[r2SCAN+rVV10] zirconium triselenide (ZrSe3) (space group P21/m): shear modulus = 23 GPa, Young's modulus = 56 GPa
[r2SCAN meta-GGA] rock-salt vanadium monocarbide: shear modulus = 228.8 GPa, Young's modulus = 555 GPa; vs experiment: shear modulus 159 GPa, Young's modulus 418 GPa (nanoindentation)